Compound & Symmetry & System & Functional & Remark & Result & lab value \\
\hline
Rb$_{2}$LiFeCl$_{6}$ & P4/mbm, tetragonal & - & r2SCAN+U+rVV10 & - & maximum atomic magnetic moment μ$_{max}$ 3.97 μ_B; J$_{s}$ 0.00 T; lowest energy among non-FM spin configurations, referenced to FM -118.9 meV per magnetic atom & - \\
Co$_{2}$IrPt$_{2}$ & P4$_{1}$2$_{1}$2, tetragonal & - & r2SCAN meta-GGA & - & net magnetic moment μ 1.14 Bohr magnetons per atom & - \\
BaNiO2 & I-42d & - & a study of an altermagnet's splitting in HSE06 (with r2SCAN+U's k-mesh correction) & from a coarse k-mesh & HSE06 mean altermagnetic band splitting 0.051 eV & - \\
NH$_{4}$HPCl$_{3}$ & C2/m, monoclinic & - & r2SCAN+D4 & - & volumetric mass density 1.65 g cm⁻³; energy above the lowest-energy combination of other phases 56 meV/atom & - \\
MgZrRu$_{2}$ & Fm$\bar{3}$m, cubic & - & DFT (PBE) & - & enthalpy of formation -0.28 eV/atom & - \\
Bi$_{2}$O$_{3}$ & P$\bar{3}$m1, trigonal & - & DFT (PBE) & - & mean atomic volume 15.8 A^3/atom & Bi2O3 (P-421c): volume 16.88 Å³/atom (diffraction) \\
SmMnO$_{3}$ & R$\bar{3}$, rhombohedral & - & r2SCAN+U & - & volumetric mass density 7.28 g cm⁻³; energy above the lowest-energy combination of other phases 43 meV/atom & - \\
ScAlAs$_{2}$ & I$\bar{4}$2d, tetragonal & - & HSE06 hybrid DFT & - & mean atomic volume 25.6 A^3/atom & - \\
Mn$_{2}$CoAs$_{2}$ & Ibam, orthorhombic & - & a learned potential, on a structure that the potential relaxed and DFT didn't & - & mean atomic volume of the structure optimised with a machine-learned potential and not with DFT 15.75 A^3/atom; E$_{f}$ (MLIP energy and geometry, not DFT-relaxed) -0.317 eV/atom; ML-potential decomposition energy (negative if stable, structure relaxed by the potential and not by DFT) 53 meV/atom & - \\
RbTaN$_{2}$ & I$\bar{4}$2d, tetragonal & - & DFT (PBE) & - & net magnetic moment μ 0.00 Bohr magnetons per atom & - \\
Y$_{3}$Cu$_{2}$ & P4/mbm, tetragonal & - & DFT (PBE) & - & enthalpy of formation -0.17 eV/atom & - \\
Fe$_{3}$Pd & P6$_{3}$/mmc, hexagonal & - & r2SCAN meta-GGA & - & mean atomic volume 13.1 A^3/atom & Fe3Pd (Pm-3m): volume 13.91 Å³/atom (diffraction) \\
TlNbWO$_{6}$ & Ima2, orthorhombic & - & an optimally tuned hybrid with spin-orbit coupling & - & calculated bandgap energy 4.72 eV & - \\
Ra(N$_{3}$)$_{2}$ & C2/c, monoclinic & compare: mixture & DFT (PBE) & - & V$_{atom}$ (PBE) 19.93 A^3/atom; PBE formation energy -0.106 eV/atom & - \\
HfMoO$_{4}$(TeO$_{3}$) & P2$_{1}$/m, monoclinic & - & r2SCAN+D4 & - & enthalpy of formation -2.31 eV/atom & - \\
BaBiO$_{2}$Cl & Cmcm, orthorhombic & - & r2SCANh & - & calculated minimum vertical gap between the valence and conduction bands 4.38 eV; volumetric mass density 6.26 g cm⁻³; energy above the lowest-energy combination of other phases -60 meV/atom & band gap 3.71 eV (powder, UV-vis diffuse reflectance) \\